{"compound": "CsCl-type LaAg", "space_group": "Pm-3m, cubic", "method": "rVV10", "elastic constant C33 [GPa]": 62.9, "elastic constant C44 [GPa]": 21.7, "elastic constant C66 [GPa]": 21.7, "expt.": "C44 20.9 GPa (270 K, elastic constant measurement)"}
{"compound": "Ti4Ni2O", "space_group": "Fd-3m", "method": "BEEF-vdW", "elastic constant C33 [GPa]": 265, "elastic constant C44 [GPa]": 71.0, "elastic constant C66 [GPa]": 71.0}